Within PBEsol+D3(BJ), kyawthuite (BiSbO4) (C2/c) (+2.4% shear strain between [010] and [001]) is found to have an energy relative to the unstrained cell of 2.214 meV/atom and a shear stress of 2.312 GPa.
ZnTe (P6<sub>3</sub>mc, no. 186) was studied in HSE06@PBE, where its computed band gap equals 2.24 eV. In experiments on ZnTe (F-43m), the band gap is 2.26 eV (298 K).
YGaAlN3 (P21) was studied in PBE, where its formation energy equals -1.11 eV/atom.
Within BLYP, B8 MgTe ((10-10)-plane biaxial strain: +1%) is found to have a mean electron effective mass of 0.27 m_e.
Within LAK, Hf<sub>2</sub>TiSiO<sub>8</sub> (I-4m2, no. 119) (strained +2.4% in shear between [110] and [001]) is found to have a mean electron effective mass of 1.81 m_e.
La<sub>2</sub>CdSiO<sub>6</sub> (P4/mmm, no. 123) was studied in WC (remark: doubtful), where its density of states within about 0.2 eV of the Fermi level equals 0.060 states/eV per atom.
Ga<sub>2</sub>PAs (Pmn2<sub>1</sub>, no. 31) (ε<sub>biax</sub> = +2% in the (001) plane, all other strains zero) was studied in PBEsol, where its lowest optical phonon at the zone centre (negative if imaginary) equals 74.43 cm⁻¹.
Within LDA, CuAlTe<sub>2</sub> (Amm2, no. 38) is found to have a formation energy of -0.08 eV/atom.
Ga<sub>4</sub>AlAs<sub>3</sub>Sb<sub>2</sub> (Cm, no. 8) ((001)-plane biaxial strain: -1.6%) was studied in PBE (remark: doubtful: the gap is so narrow that the bands may be crossed or inverted), where its computed smallest direct gap equals 0.091 eV.
rock-salt CrN (Fm-3m, no. 225) was studied in PBE (remark: not the ground state), where its density of states within about 0.2 eV of the Fermi level equals 1.167 states/eV per atom, its mean Fermi velocity equals 2.141 10⁵ m/s, its spin polarisation near the Fermi level equals 71.51 % and its largest spin moment on one atom equals 2.300 μB. Measurements on it find an ordered moment of 2.4 μB (for Cr, in the orthorhombic phase below the Néel point, by neutron diffraction).
CdMg<sub>3</sub>S<sub>3</sub>Te (P3m1, no. 156) was studied in GLLB-SC, where its computed smallest direct gap equals 2.164 eV.
Within PBEsol, RuNiCo<sub>2</sub> (P4/mmm, no. 123) is found to have a net magnetic moment of 0.87 μB/atom.
Sc<sub>2</sub>YN<sub>3</sub> (Immm, no. 71) was studied in PBE, where its volume equals 12.6 Å³/atom.
Ge<sub>3</sub>Si<sub>3</sub>N<sub>8</sub> (P-6, no. 174) ((0001)-plane biaxial strain: -0.75%) was studied in PBEsol, where its mean electron effective mass equals 0.37 m_e.
Cu3BiS3 (P212121) (-2.4% biaxial strain in the (100) plane) was studied in PBE, where its mean electron effective mass equals 0.50 m_e.
A sheet of WMoTe4 was studied in PET-OMat-S+D3(BJ) (machine-learned potential) (remark: without LO-TO splitting), where its highest zone-center phonon frequency equals 287 cm-1.
Within SevenNet-l3i5 (machine-learned potential), Cu<sub>2</sub>InGaSe<sub>4</sub> (I-42m, no. 121) ([001] axis strained uniaxially by +2.25%) is found to have an energy relative to the unstrained cell of 1.404 meV/atom and a uniaxial stress, positive in tension of 0.869 GPa.
benitoite (BaTiSi<sub>3</sub>O<sub>9</sub>) (ε<sub>biax</sub> = +1% in the (10-10) plane, all other strains zero) was studied in r2SCANh, where its computed smallest direct gap equals 4.573 eV.
cubic K<sub>2</sub>TeCl<sub>6</sub> was studied in HSE06+D3(BJ), where its computed smallest direct gap equals 3.473 eV.
Within r2SCAN+D3(BJ)-ATM, ScIn<sub>2</sub>AlN<sub>4</sub> (Pmm2, no. 25) is found to have a volume of 11.2 Å³/atom.
Sr<sub>2</sub>MoNbO<sub>6</sub> (P4/mmm, no. 123) (fixed Sr<sub>2</sub>MoVO<sub>6</sub> cell) was studied in LDA, where its mean distance to the nearest neighbour equals 2.074 Å and its mean distance from the Nb site to its 6 nearest neighbours equals 1.923 Å.
Within LDA, Al3B3N4Sb2 (Cm) is found to have a formation energy of -0.48 eV/atom.
Within PBE, NiAs-type MoN (P63/mmc) (-1.5% biaxial strain in the (11-20) plane) is found to have a lattice constant a of 2.838 Å, a lattice constant c of 5.600 Å, a density of 9.226 g/cm³, a mean distance to the nearest neighbour of 2.160 Å, a shortest distance from Mo to its first shell of neighbours of 2.160 Å and a longest distance from Mo to its first shell of neighbours of 2.166 Å. As measured, unstrained MoN (hexagonal) has a density of 9.18 g/cm³ (theoretical density).
Within GW (G₀W₀@LDA), layered hexagonal ScN is found to have a computed smallest direct gap of 2.340 eV. In the lab, ScN (rock-salt, Fm-3m) shows a smallest direct gap of 2.1 eV.
AlBN<sub>2</sub> (R3m, no. 160) was studied in SevenNet-l3i5 (machine-learned potential), where its elastic constant C44 equals 100.4 GPa, its Poisson's ratio (Hill average) equals 0.326, its Vickers hardness (empirical estimate) equals 14.95 GPa, its longitudinal speed of sound in a polycrystal equals 10.86 km/s, its transverse speed of sound in a polycrystal equals 5.511 km/s and its elastic Debye temperature equals 905.4 K.
Within PBE, tetragonal BaTiO<sub>3</sub> (P4mm, no. 99) ((110)-plane biaxial strain: +3%) (remark: without LO-TO splitting) is found to have a highest zone-center phonon frequency of 616 cm-1. As measured, unstrained BaTiO3 (P4mm) has a highest zone-centre phonon of 515 cm⁻¹ (single crystal, Raman).
Ti<sub>3</sub>Pt<sub>3</sub>Ge<sub>2</sub>Si (I-4m2, no. 119) was studied in PET-OMAD-S (machine-learned potential), where its volume equals 17.0 Å³/atom.
ZrGeO4 (P21/c) was studied in PBEsol, where its mean distance from the Ge site to its 6 nearest neighbours equals 1.922 Å.
Within PBE, a nanosheet of TaVNb<sub>2</sub>S<sub>8</sub> (in-plane strain: +2.4%, biaxial) is found to have a work function of 5.46 eV.
Within PBE, CdHg<sub>2</sub>SeTe<sub>2</sub> (P3m1, no. 156) is found to have a shear modulus (Hill average) of 12.58 GPa, a Young's modulus (Hill average) of 33.80 GPa, an elastic constant C11 of 56.48 GPa, an elastic constant C12 of 27.46 GPa, an elastic constant C13 of 23.88 GPa and an elastic constant C33 of 61.14 GPa.
Within PBE0, GeHfN2 (R-3m) is found to have a computed band gap of 1.37 eV.
Within r2SCAN, NaCl-type CdTe ((001)-plane biaxial strain: +0.5%) is found to have a volume of 28.4 Å³/atom. Experiment gives unstrained CdTe (F-43m) a volume of 34.01 Å³/atom (diffraction).